Calculated properties

When Y$_2$HfTiO$_7$ (Cm) is calculated with DFT (PBE) (remark: without LO-TO splitting), the highest zone-center phonon frequency is 831 cm⁻¹.
We ran PET-OMAD-S (machine-learned potential) on SbGaAl$_6$N$_8$ (Pm) (remark: without LO-TO splitting) and found that its highest zone-center phonon frequency is 800 cm⁻¹.
We ran SevenNet-0 (machine-learned potential) on Sn$_2$Si$_3$ (Cm) (-1% isotropic strain within the (001) plane) (remark: without LO-TO splitting) and found that its highest zone-center phonon frequency is 438 cm⁻¹.
We ran vdW-DF-cx on InAlPCl (R3m) (remark: without LO-TO splitting) and found that its highest zone-center phonon frequency is 375 cm⁻¹.
When zinc blende gallium bismide is calculated with DFT (PBE) (remark: without LO-TO splitting), the highest zone-center phonon frequency is 172 cm⁻¹.
We ran DFT (PBEsol) on SiGe (Ama2) (+2% uniaxial strain along [010], other dimensions held) (remark: without LO-TO splitting) and found that its highest zone-center phonon frequency is 457 cm⁻¹. As measured, Si0.5Ge0.5 (diamond-type random alloy, Fd-3m) has a highest zone-centre phonon of 490 cm⁻¹ (film, 300 K, Raman scattering).
When potassium scandium double molybdate (P$\bar{3}$m1) (external pressure of 1.5 GPa) is calculated with DFT (PBEsol) (remark: without LO-TO splitting), the highest zone-center phonon frequency is 980 cm⁻¹.
We ran DFT (PBE) on cubic stannous telluride (-3% isotropic strain within the (001) plane) (remark: without LO-TO splitting) and found that its highest zone-center phonon frequency is 52 cm⁻¹. Measurements on unstrained SnTe (rock salt, Fm-3m) find a zone-centre TO phonon of 3.2 meV, or 25.8 cm⁻¹ (4 K).
We ran DFT (PBE) on PtP2 (C2/c) (remark: without LO-TO splitting) and found that its highest zone-center phonon frequency is 468 cm⁻¹.
We ran MACE-MPA-0 (machine-learned potential) on TiIrSi2 (P4/mmm) (remark: doubtful: it relaxed to a cell whose proportions differ from the given one's by over 8%; without LO-TO splitting) and found that its highest zone-center phonon frequency is 295 cm⁻¹.
We ran DFT (PBEsol) on CuAu-ordered AlGaN2 (P-4m2) (-2% biaxial strain in the (001) plane) (remark: without LO-TO splitting) and found that its highest zone-center phonon frequency is 713 cm⁻¹.
We ran DFT (r2SCAN) on pyrite-type palladium diantimonide (remark: without LO-TO splitting) and found that its highest zone-center phonon frequency is 189 cm⁻¹.